Q: What does r2SCAN give for monoclinic F<sub>5</sub>GaMg [C2/c, no. 15] (biaxially strained by -3.6% in the (100) plane)?
A: The electron effective mass is 0.58 m0.

Task: estimate the HSE06 result for MgCu2In2S5 [Cm] (remark: doubtful: it includes the strain energy of another functional's geometry).
Answer: total-energy difference E − E(ordered Cm) 62.87 meV/atom

Q: What does LDA (VWN) give for Ba3OS2 [P-3m1] (P3m1 order with 17% unlike pairs) (remark: doubtful: it includes the strain energy of another functional's geometry)?
A: The configurational energy relative to the ordered P-3m1 structure containing 33% unlike pairs is -0.854 meV/atom.

Task: estimate the PBEsol result for orthorhombic BaO<sub>3</sub>Zn<sub>2</sub> [Immm, no. 71].
Answer: v<sub>t</sub> (polycrystal) 2.849 km s⁻¹ and Debye temperature Θ<sub>D</sub> from the average sound velocity 402.7 K

Q: What does LDA give for tetragonal Ge<sub>2</sub>LaRu<sub>2</sub>Sr [P4mm, no. 99] (+2.25% shear, axes [100] and [001])?
A: The computed energy gap is 0.00 eV.

Q: What does r2SCAN give for monoclinic AlCsHgP<sub>2</sub> [C2/m, no. 12]?
A: The ΔE<sub>f</sub> is -0.35 eV atom⁻¹.

Q: What does SevenNet-l3i5 (machine-learned potential) give for rhombohedral AlAu<sub>3</sub>Mg<sub>4</sub> [R-3m, no. 166]?
A: The ΔE<sub>f</sub> is -0.47 eV atom⁻¹.

Task: estimate the PBEsol result for monoclinic Ag<sub>2</sub>SmZn [C2/c, no. 15].
Answer: mean distance d<sub>avg</sub> of the 12 nearest atoms from the Sm site 3.161 Å

Task: estimate the rVV10 result for triclinic C<sub>10</sub>H<sub>10</sub>Au<sub>2</sub>Cl<sub>2</sub>N<sub>2</sub>Se<sub>2</sub> [P-1, no. 2] (remark: doubtful).
Answer: electron effective mass 4.74 m0

Q: What does mBEEF give for monoclinic AgAlMgSe<sub>3</sub> [Cm, no. 8]?
A: The mean atomic volume is 25.4 A^3/atom.

Q: What does rev-vdW-DF2 give for cubic Nb [Im-3m, no. 229] (under biaxial strain of +1.6% in the (110) plane, other dimensions fixed)?
A: The electronic density of states near the Fermi level (within about 0.2 eV) is 1.638 states/eV per atom, the mean Fermi velocity ⟨v<sub>F</sub>⟩ is 5.243 10⁵ m/s, the strain energy per atom is 10.49 meV/atom and the mean in-plane stress (negative in compression) is 5.713 GPa.

Q: What does HSE06 give for hexagonal HfSe [P6<sub>3</sub>/mmc, no. 194]?
A: The electronic density of states near the Fermi level (within about 0.2 eV) is 0.183 states/eV per atom.

Q: What does PBEsol give for monoclinic ordered CoSi<sub>0.5</sub>Ge<sub>0.5</sub> [P2<sub>1</sub>, no. 4]?
A: The ΔE<sub>f</sub> is -0.49 eV atom⁻¹.

Q: What does PET-OMat-S (machine-learned potential) give for monoclinic ordered CsMgZn<sub>3</sub>As<sub>1.5</sub>P<sub>1.5</sub> [C2, no. 5] (C2 ordering, 67% unlike pairs)?
A: The ΔE<sub>f</sub> is -0.41 eV atom⁻¹.

In the lab, O3SnZn (R-3) shows a band gap of 3.7 eV (powder, optical absorption).
Q: What does TASK give for ilmenite-type O<sub>3</sub>SnZn [R-3, no. 148]?
A: The computed E<sub>g</sub> (direct) is 3.244 eV.

Q: What does SevenNet-0 (machine-learned potential) give for tetragonal Mg<sub>2</sub>Nb<sub>2</sub>Sc [I4/mmm, no. 139]?
A: The single-crystal elastic constant C11 is 100.6 GPa, the single-crystal elastic constant C12 is 62.77 GPa, the single-crystal elastic constant C13 is 58.35 GPa, the single-crystal elastic constant C33 is 108.6 GPa and the single-crystal elastic constant C44 is 25.36 GPa.